We ran r²SCAN+U on NaFeF6 (P4_2nm, #102) and found that its calculated bandgap energy is 2.48 eV.
We ran hybrid DFT (HSE06) on (H3O)2GeF6·2H2O (P2_1/c, #14) and found that its calculated bandgap energy is 7.90 eV.
We ran DFT (r2SCAN) on MgGa2 (P6/mmm, #191) and found that its calculated bandgap energy is 0.00 eV.
When CaGe5Br12 (C2/m) is calculated with hybrid DFT (HSE06), the calculated bandgap energy is 3.03 eV.
Experiment gives Sr2MgSi2O7 (P-421m) an optical gap of 7.0 eV (roughly, between 10 K and room temperature, from the excitation spectra of Eu²⁺). When Sr2MgSi2O7 (distrontium magnesium disilicate) (P2_1/c, #14) is calculated with hybrid DFT (HSE06), the calculated bandgap energy is 6.32 eV.
When Tl3LaEr2Te6 (C2/m, #12) is calculated with r²SCAN+rVV10 (remark: 4f levels left out), the calculated bandgap energy is 0.92 eV.
In the lab, KClO4 (Pnma) shows a band gap of 6.0 eV (approximate value). When KClO4 (potassium chlorate(VII)) (Pnma, #62) is calculated with hybrid DFT (HSE06), the calculated bandgap energy is 8.00 eV.
When K2NiCl2F2 (C2/m, #12) is calculated with hybrid DFT (HSE06), the calculated bandgap energy is 4.92 eV.
We ran hybrid DFT (HSE06) on LiCrGeS3 (P2_1/m, #11) and found that its calculated bandgap energy is 1.66 eV.
We ran hybrid DFT (HSE06) on PbTiO3 (lead titanium oxide) (P2_1/m, #11) and found that its calculated bandgap energy is 3.78 eV.
When Tb4IrIn (F-43m, #216) is calculated with DFT (r2SCAN) (remark: 4f levels left out), the calculated bandgap energy is 0.00 eV.
When Na3Ca2AmO6 (C2/m, #12) is calculated with hybrid DFT (HSE06), the calculated bandgap energy is 2.97 eV.
When ZrSnSe4 (Cmc2_1, #36) is calculated with r²SCAN+rVV10, the calculated bandgap energy is 0.68 eV.
When Mg3GaSn4 (Pmmm, #47) is calculated with DFT (r2SCAN), the calculated bandgap energy is 0.00 eV.
When BaLaZnNbO6 (P1, #1) is calculated with hybrid DFT (HSE06), the calculated bandgap energy is 4.85 eV.
We ran hybrid DFT (HSE06) on Ca2Ag3TaO6 (C2/m, #12) and found that its calculated bandgap energy is 3.23 eV.
We ran hybrid DFT (HSE06) on ZrP2S6 (R3, #146) and found that its calculated bandgap energy is 2.72 eV.
When NaLa2PaN4 (Fmm2) is calculated with hybrid DFT (HSE06), the calculated bandgap energy is 1.10 eV.
When Rb2GeO2S (P-1, #2) is calculated with hybrid DFT (HSE06), the calculated bandgap energy is 4.18 eV.
When MgZr3O (Pm-3m, #221) is calculated with DFT (r2SCAN), the calculated bandgap energy is 0.00 eV.
We ran hybrid DFT (HSE06) on C13H12N4O2S2 (P-1, #2) and found that its calculated bandgap energy is 3.91 eV.
We ran hybrid DFT (HSE06) on BaCa2CdBr8 (P2/m, #10) and found that its calculated bandgap energy is 4.37 eV.
When AgScGeS3 (Cmcm, #63) is calculated with hybrid DFT (HSE06), the calculated bandgap energy is 1.51 eV.
We ran GW (G0W0@r²SCAN) on BaMgTaN3 (Cmcm, #63) and found that its calculated bandgap energy is 2.79 eV.